With r2SCAN, against HSE06's band edges, we obtain for a substitutional antimony impurity at the sulfur site (Sb_S) in Cd5OS4 [I-4m2, tetragonal] a defect-related photoluminescence (PL) peak energy of 1.03 eV and a classical carrier capture barrier ΔE_b of 0.76 eV.
Calculations on the (01-15) surface of La4Te3S [R-3m] with r2SCAN yield a work function φ of 2.81 eV.
Calculations on tetragonal LaBiOS2 with HSE06 yield a calculated bandgap of 1.25 eV. When LaBiOS2 (P4/nmm) is measured, the band gap is 1.1 eV (layered BiS2-type, ceramic, 300 K, ultraviolet photoemission).
Calculations on the (101) surface of Ni4B3 [Pnma] with r2SCAN (remark: on the second side of (101), with the saddle 0.07 eV below the gas) yield a dissociative adsorption barrier of gas-phase NH3 (r2SCAN) of 0.00 eV.
With r2SCAN, we obtain for Sc3Zn3O [Fd-3m, cubic] a net magnetization of 0.00 μB/atom.
With DD-r2SCANH with spin-orbit coupling, we obtain for CaSn2F6 [P-1, triclinic] a calculated bandgap of 5.69 eV.
Calculations on HoScO3 [Pnma] with r2SCAN+rVV10 yield a V/N of 12.0 Å³/atom. When HoScO3 (Pnma) is measured, the volume is 12.26 Å³/atom (diffraction).
Calculations on BiScSe3 [Pnma, orthorhombic] with r2SCAN yield a shear modulus of 18 GPa and an elastic modulus (E) of 46 GPa.